DFT results

DFT (PBE) gives WMoO6 [P4mm] (-1.5% biaxial strain in the (001) plane, other dimensions held) a calculated band gap of 0.18 eV.
MACE-MPA-0 (machine-learned potential) predicts that CrVO3 [R-3] has an elastic constant C44 of 84.33 GPa.
r2SCAN meta-GGA predicts that S5Sn3Zn2 [I4/mmm] has a volume of 22.3 Å³/atom.
MEAM (force field) predicts that Co5Fe7Ni2 [Cmmm] has a bulk modulus of 203 GPa.
DFT (PBEsol) gives tetragonal tungstic oxide [P4/ncc] (+3% uniaxial deformation along [110]) a volume of 14.1 Å³/atom. As measured, unstrained WO3 (P4/ncc) has a volume of 13.74 Å³/atom (diffraction).
SevenNet-0 (machine-learned potential) gives LaO2TeTi [P4/mmm] a formation energy of -1.87 eV/atom.
DFT-LDA predicts that columbite titania has a longest distance from O to its first shell of neighbours of 2.055 Å.
DFT (PBE) predicts that Ni2GeSi [Pmn21] (+2% uniaxial strain along [100]) has a longest distance from Ge to its first shell of neighbours of 2.795 Å and a mean transverse strain of -0.752 %.
DFT (PBE) gives ordered Sn0.5Ge0.25Si0.25 [Pmm2] (-0.75% biaxial strain parallel to (100)) a calculated band gap of 0.00 eV.
DFT (PBEsol) predicts that Co2Pd2RuSi10 [I4mm] (under 12 GPa pressure) has a volume of 13.3 Å³/atom.
PET-MAD-S 1.6 (machine-learned potential) gives CSi3 [P3m1] a lowest optical phonon at the zone centre (negative if imaginary) of 106.7 cm⁻¹.
DFT (PBEsol) predicts that layered perovskite KLaO4Ti (-1% biaxial strain parallel to (001)) has a lattice constant a of 3.780 Å, a lattice constant c of 13.58 Å, a density of 4.961 g/cm³, a mean distance to the nearest neighbour of 2.107 Å, a shortest distance from K to its first shell of neighbours of 2.688 Å and a longest distance from K to its first shell of neighbours of 2.773 Å. When unstrained KLaO4Ti (P4/nmm) is measured, a = 3.842, c = 13.47 Å (298 K, X-ray powder diffraction).
PBE+D3 gives Ag2In [Pmm2] (+2.4% biaxial strain parallel to (100)) (remark: doubtful) an energy relative to the unstrained cell of 7.458 meV/atom.
HSE06@PBE gives GaBP2 [P-4m2] a calculated band gap of 1.06 eV.
PET-OMat-S (machine-learned potential) predicts that Co4LuY [F-43m] (-1% uniaxial deformation along [110]) has an energy relative to the unstrained cell of 0.374 meV/atom and a uniaxial stress, positive in tension of -0.813 GPa.
DFT (PBEsol) predicts that tellurium [Pm-3m] (under 4 GPa pressure) has a density of states within about 0.4 eV of the Fermi level of 0.511 states/eV per atom.
DFT (PBE) predicts that ordered Mg0.4Cd0.2Hg0.4Se [I-4m2] (fixed Mg2CdHg2S5 cell) has a calculated smallest direct gap of 0.761 eV.
r2SCAN meta-GGA predicts that B5P3Sb2 [R3m] has a density of 4.574 g/cm³, a mean distance to the nearest neighbour of 2.007 Å, a lattice constant a of 3.418 Å, a lattice constant c of 42.05 Å and a mean distance from the Sb site to its 4 nearest neighbours of 2.196 Å.
WC gives a sheet of SnS2 (+1.6% uniaxial strain along a shortest lattice vector, other dimensions held) an electron affinity of 5.33 eV.
DFT (PBEsol) predicts that 3C-elemental silver (remark: doubtful) has a volume of 16.6 Å³/atom. In experiments on Ag (Fm-3m), the volume is 17.05 Å³/atom (293 K, diffraction).
PW91 predicts that CaCu3Zn2 [Cmmm] (-3% uniaxial deformation along [100]) has a calculated band gap of 0.00 eV.
rev-vdW-DF2 gives Ga2Ge2Te5 [R3m] (+0.75% biaxial strain parallel to (0001)) an energy relative to the unstrained cell of 0.675 meV/atom and a mean in-plane stress, positive in tension of 0.627 GPa.
DFT (PBEsol) gives thortveitite-type In2Ge2O7 [C2/m] (+1% uniaxial strain along [010]) a lowest optical phonon at the zone centre (negative if imaginary) of -57.03 cm⁻¹, a mean electronic relative permittivity of 3.943 and a long-wavelength refractive index (mean over directions) of 1.986.
PET-OMat-S (machine-learned potential) gives Au4PbSnP4 [Amm2] a lowest optical phonon at the zone centre (negative if imaginary) of 13.51 cm⁻¹.
DFT-LDA gives manganese dichloride [C2/m] (+1.2% biaxial strain parallel to (001)) a magnetic moment of 0.00 μB/atom.
DFT (PBE) gives β-cobalt monoaluminide (under 15 GPa pressure) (remark: without LO-TO splitting) a highest zone-center phonon of 371 cm-1.
PET-OMAD-S (machine-learned potential) gives cubic perovskite SrNbO3 [Pm-3m] (-3% uniaxial strain along [001]) a volume of 12.8 Å³/atom. In the lab, unstrained SrNbO3 (Pnma) shows a volume of 13.07 Å³/atom (diffraction).
DFT (PBEsol) predicts that BHf4NRu2 [P-3m1] (fixed Hf4Mo2BN cell) has a density of states within about 0.2 eV of the Fermi level of 0.741 states/eV per atom.
DFT (PBE) predicts that a freestanding sheet of MoSe4Ta (uniaxial strain of +3% in the sheet plane, transverse to the shortest primitive vector) has a lowest optical phonon at the zone centre (negative if imaginary) of 87.72 cm⁻¹.
DFT (PBE) predicts that B6Ni21V2 [Fm-3m] has a volume of 9.8 Å³/atom.
Stillinger-Weber (force field) gives Hg2STe6Zn5 [R3m] a shear modulus (Hill average) of 18.04 GPa, a Young's modulus (Hill average) of 48.48 GPa, an elastic constant C11 of 73.12 GPa, an elastic constant C12 of 39.12 GPa, an elastic constant C13 of 38.88 GPa and an elastic constant C33 of 87.38 GPa.
r2SCAN meta-GGA predicts that ordered MgSn0.5Si0.5O3 [R3] (remark: without LO-TO splitting) has a highest zone-center phonon of 714 cm-1.